Simulation summary

WC predicts that AgPt (space group P4/mmm) has a volume of 16 Å³/atom. Stillinger-Weber (force field) gives Hg4ZnSe4Te (space group Imm2) (-1% biaxial strain in the (001) plane) a volume of 28 Å³/atom. r²SCAN gives rhombohedral Bi1 Lu1 O2 (space group R-3m) a volume of 18 Å³/atom. r²SCAN predicts that rhombohedral Lu6MoO12 (-3% uniaxial strain along [0001]) has a volume of 13 Å³/atom. As measured, SiS2 (I-42d) has a volume of 21.34 Å³/atom (diffraction). SOGGA gives monoclinic SiS2 (silicon disulfide) (space group C2/m) a volume of 17 Å³/atom. rev-vdW-DF2 predicts that monoclinic Sb1 Se4 Te1 (space group C2/m) has a volume of 27 Å³/atom. PET-MAD-S 1.6 (machine-learned potential) gives Ti2Si2MoC5 (space group P3m1) (P3m1 order with 25% unlike pairs) a volume of 12 Å³/atom. rigid-ion Morse (force field) predicts that rhombohedral Al1 O6 Sc1 Zn3 (space group R3m) (-2.25% biaxial strain in the (11-20) plane) has a volume of 11 Å³/atom. Experimentally, unstrained Au5Sn (R32) has a volume of 17.88 Å³/atom (diffraction). PBEsol gives ζ′-Au5Sn (-1.5% biaxial strain in the (0001) plane) a volume of 18 Å³/atom. HSE06 predicts that hexagonal Ba3 O3 S4 Ta2 (space group P6_3) has a volume of 23 Å³/atom. optPBE-vdW gives hexagonal Fe2 La1 Si1 (space group P6_3/mmc) a volume of 19 Å³/atom. PET-MAD-S 1.6 (machine-learned potential) predicts that Sr3Li4Si2 (space group C2/m) (remark: doubtful: it relaxed to a cell whose proportions differ from the given one's by over 8%) has a volume of 26 Å³/atom. As measured, PdGe (Pnma) at ambient pressure has a volume of 15.75 Å³/atom (diffraction). optPBE-vdW predicts that orthorhombic palladium monogermanide (at 7.5 GPa) has a volume of 16 Å³/atom. PET-OMat-S (machine-learned potential) gives Mn5Fe2Co3 (space group P4/mmm) a volume of 11 Å³/atom. PET-OMAD-S (machine-learned potential) predicts that trigonal Be3 Hg3 Se1 Te5 (space group P3m1) has a volume of 27 Å³/atom. PBEsol gives trigonal Cu2 P2 U1 (space group P-3m1) a volume of 16 Å³/atom. WC predicts that tetragonal Al4 Co1 Rh2 (space group P4/mmm) has a volume of 14 Å³/atom. PBEsol gives rhombohedral In1 N7 Sc4 Y2 (space group R-3m) (at 4.5 GPa) a volume of 12 Å³/atom. As measured, unstrained In2W3O12 (Pbcn) has a volume of 18.38 Å³/atom (diffraction). PBEsol gives orthorhombic In2W3O12 (indium tungstate) (space group Pbcn) (+1.5% biaxial strain in the (001) plane) a volume of 19 Å³/atom. WC gives orthorhombic ordered Hf0.5Zr0.5O2 (space group Cmmm) a volume of 13 Å³/atom. In the lab, C4 O2 S4 (P21/c) at ambient pressure shows a volume of 17.27 Å³/atom (293 K, diffraction). rVV10 predicts that monoclinic C4 O2 S4 (space group P2_1/c) (at 0.5 GPa) has a volume of 16 Å³/atom. PBEsol predicts that hexagonal C4 Ga4 Si1 (space group P6_3mc) (+1.5% biaxial strain in the (0001) plane) has a volume of 12 Å³/atom. PET-OMat-S (machine-learned potential) predicts that Cu3SbTe4 (space group I-42m) (+3% biaxial strain in the (001) plane) has a volume of 29 Å³/atom. Measurements on LuTe (Fm-3m) find a volume of 26.48 Å³/atom (diffraction). MACE-MPA-0 (machine-learned potential) predicts that LuTe (space group P-6m2) has a volume of 28 Å³/atom. r²SCAN predicts that cubic Cd2 Sc1 Zn1 (space group Fm-3m) has a volume of 19 Å³/atom. PBEsol gives rhombohedral Cu2 Ru1 Sc4 Zn1 (space group R-3m) a volume of 17 Å³/atom. PBEsol predicts that triclinic Ag1 Au3 O4 (space group P-1) (P-1 order with 46% unlike pairs) has a volume of 16 Å³/atom. r²SCAN gives Sc2TiO5 (space group Cmcm) (+2.4% biaxial strain in the (001) plane) a volume of 13 Å³/atom. PET-OMat-S (machine-learned potential) predicts that monoclinic Fe2 Ir1 (space group C2/m) has a volume of 13 Å³/atom. r²SCAN predicts that orthorhombic C2 Hf1 N5 Nb6 (space group Imm2) (at 4 GPa) has a volume of 11 Å³/atom. PET-OMat-S+D3(BJ) (machine-learned potential) gives rhombohedral Cd1 F6 Hf1 (space group R-3) (at 6 GPa) a volume of 13 Å³/atom. PET-OMAD-S (machine-learned potential) gives orthorhombic Ga4 Ti3 (space group Immm) (+2% uniaxial strain along [100]) a volume of 16 Å³/atom.